DFT results

| compound | symmetry | case | experimental value | theory | result |
|---|---|---|---|---|---|
| tetragonal As3 Rb1 Zn4 | P4/mmm | +1% biaxial strain in the (001) plane | unstrained As3 Rb1 Zn4 (P4/mmm): band gap 0.58 eV (polycrystal, Arrhenius fit of intrinsic resistivity above 595 K) | GGA-PBEsol | computed band gap 0.00 eV |
| USn | P4/mmm | - | - | DFT-LDA | computed band gap 0.00 eV |
| tetragonal Ir4 Ru3 | I4/mmm | on the lattice of Ni3Ir4 | - | OFR2 | density of states within about 0.2 eV of the Fermi level 0.882 states/eV per atom |
| tetragonal Au1 Bi2 Cu1 O2 Se2 | P$\bar{4}$m2 | - | - | r²SCAN | lattice constant a 3.928 Å; lattice constant c 9.462 Å; density 9.877 g/cm³; mean distance to the nearest neighbour 2.506 Å |